DFT results

Q: What does RPBE give for BaMn2O5Y (P4/mmm) (remark: not the ground state)?
A: The density of states within about 0.2 eV of the Fermi level is 0.264 states/eV per atom, the spin polarisation near the Fermi level is 15.87 % and the largest spin moment on one atom is 3.527 μB.
When BaMn2O5Y (P4/nmm) is measured, the ordered moment is 2.91 μB (for Mn, powder neutron diffraction).

Q: What does WC give for Mn (elemental manganese) (Fm-3m) (pressurized to 6 GPa)?
A: The density of states within about 0.2 eV of the Fermi level is 1.392 states/eV per atom and the mean Fermi velocity is 4.255 10⁵ m/s.

Q: What does PBEsol give for LuYIn4Ga2 (Pmm2) (+2% biaxial strain in the (001) plane)?
A: The density of states within about 0.2 eV of the Fermi level is 0.413 states/eV per atom, the energy relative to the unstrained cell is 5.918 meV/atom and the mean in-plane stress, positive in tension is 2.298 GPa.

Task: estimate the revTPSS result for Cu3Ge (tricopper germanide) (Pm-3m).
Answer: density of states within about 0.2 eV of the Fermi level 0.326 states/eV per atom and mean Fermi velocity 9.686 10⁵ m/s

Q: What does LDA (VWN) give for NbNi3 (Pmmn)?
A: The density of states within about 0.2 eV of the Fermi level is 0.652 states/eV per atom.

Q: What does LDA give for AgAlCoTi (P4mm)?
A: The density of states within about 0.2 eV of the Fermi level is 0.913 states/eV per atom, the mean Fermi velocity is 2.595 10⁵ m/s and the largest spin moment on one atom is 0.000 μB.

Task: estimate the PBE result for Mo2N4WZr (P-3m1) ((11-20)-plane biaxial strain: -1.5%, cell clamped out of plane) (remark: doubtful: the k-mesh, or the interpolation on it, may be too coarse).
Answer: density of states within about 0.2 eV of the Fermi level 0.380 states/eV per atom

Q: What does PBE give for HfSi4Ti3 (Pmm2)?
A: The density of states within about 0.2 eV of the Fermi level is 0.518 states/eV per atom.

Q: What does vdW-DF-cx give for rutile niobium(IV) oxide?
A: The density of states within about 0.2 eV of the Fermi level is 0.503 states/eV per atom.

Task: estimate the RPBE result for PtHg3Se3Te (P4/mmm) (remark: doubtful).
Answer: density of states within about 0.2 eV of the Fermi level 0.530 states/eV per atom

Q: What does LDA give for Se (elemental selenium) (Pm-3m)?
A: The density of states within about 0.2 eV of the Fermi level is 0.485 states/eV per atom and the mean Fermi velocity is 16.32 10⁵ m/s.

Task: estimate the LDA result for CdSb (cadmium monoantimonide) (P4/mmm).
Answer: density of states within about 0.2 eV of the Fermi level 0.464 states/eV per atom

Q: What does r²SCAN give for NiW2 (Fm-3m)?
A: The density of states within about 0.2 eV of the Fermi level is 1.169 states/eV per atom and the mean Fermi velocity is 3.742 10⁵ m/s.

Task: estimate the WC result for CNbSiTa (R3m).
Answer: density of states within about 0.2 eV of the Fermi level 0.662 states/eV per atom and mean Fermi velocity 4.961 10⁵ m/s

Task: estimate the SCAN result for S4Se2Sn2Ta (P-3m1).
Answer: density of states within about 0.2 eV of the Fermi level 0.239 states/eV per atom

Q: What does LDA give for S3SeTi2 (P3m1) (lattice parameters set to Mo2S3Se values)?
A: The density of states within about 0.2 eV of the Fermi level is 0.396 states/eV per atom.

Task: estimate the PBEsol result for HfSi4Ti2W (Pm) (under uniaxial strain of -1% in the [010] direction).
Answer: density of states within about 0.2 eV of the Fermi level 0.529 states/eV per atom, energy relative to the unstrained cell 0.729 meV/atom and uniaxial stress, positive in tension -1.623 GPa

Task: estimate the LDA result for In2NSb (P-4m2) (remark: doubtful).
Answer: density of states within about 0.2 eV of the Fermi level 0.393 states/eV per atom and mean Fermi velocity 5.477 10⁵ m/s

Task: estimate the PBE result for FeMnNi6 (P4/mmm).
Answer: density of states within about 0.2 eV of the Fermi level 0.722 states/eV per atom, spin polarisation near the Fermi level -33.68 % and largest spin moment on one atom 3.159 μB

Task: estimate the LAK result for Sr2TiRuO6 (I4/m) (-1.6% biaxial strain in the (001) plane).
Answer: density of states within about 0.2 eV of the Fermi level 0.218 states/eV per atom, spin polarisation near the Fermi level -100 % and largest spin moment on one atom 1.482 μB

Q: What does r²SCAN give for NbO6Sr2Ti (P4/mmm) (under +3% shear between [110] and [001])?
A: The density of states within about 0.2 eV of the Fermi level is 0.197 states/eV per atom, the energy relative to the unstrained cell is 3.281 meV/atom and the shear stress is 2.786 GPa.

Task: estimate the revPBE result for TiN (titanium(III) nitride) (under uniaxial strain of -0.75% in the [111] direction).
Answer: density of states within about 0.2 eV of the Fermi level 0.407 states/eV per atom and mean Fermi velocity 7.230 10⁵ m/s

Task: estimate the rev-vdW-DF2 result for CO2Ti2 (I4/mmm).
Answer: density of states within about 0.2 eV of the Fermi level 0.139 states/eV per atom

Task: estimate the PBEsol result for GeSi3Ta4 (Pmmm).
Answer: density of states within about 0.2 eV of the Fermi level 0.417 states/eV per atom

Q: What does LDA give for Al2GaGeMn2 (P4mm) ((001)-plane biaxial strain: +1.6%, cell clamped out of plane)?
A: The density of states within about 0.2 eV of the Fermi level is 0.434 states/eV per atom, the spin polarisation near the Fermi level is -11.67 % and the largest spin moment on one atom is 2.283 μB.

Task: estimate the PBE result for CHf2Si (R-3m) (pressurized to 8 GPa).
Answer: density of states within about 0.2 eV of the Fermi level 0.321 states/eV per atom

Task: estimate the PBEsol result for Cu2Ir (P-3m1) ((0001) in-plane biaxial strain of -3%).
Answer: density of states within about 0.2 eV of the Fermi level 0.581 states/eV per atom and energy relative to the unstrained cell 42.26 meV/atom

Task: estimate the WC result for AgLaO3 (Pm-3m).
Answer: density of states within about 0.2 eV of the Fermi level 0.177 states/eV per atom

Task: estimate the LAK result for CSiTi2 (Pmmn).
Answer: density of states within about 0.2 eV of the Fermi level 0.331 states/eV per atom

Q: What does PBE give for CuH3K (Pm-3m) (remark: doubtful)?
A: The density of states within about 0.2 eV of the Fermi level is 0.147 states/eV per atom.

Task: estimate the PBE result for HfNiSi2 (Pmn21) (+1.5% [100] uniaxial strain, lateral dimensions fixed).
Answer: density of states within about 0.2 eV of the Fermi level 0.291 states/eV per atom, energy relative to the unstrained cell 2.442 meV/atom and uniaxial stress, positive in tension 3.822 GPa

Task: estimate the rSCAN result for AgAl3 (P63/mmc).
Answer: density of states within about 0.2 eV of the Fermi level 0.435 states/eV per atom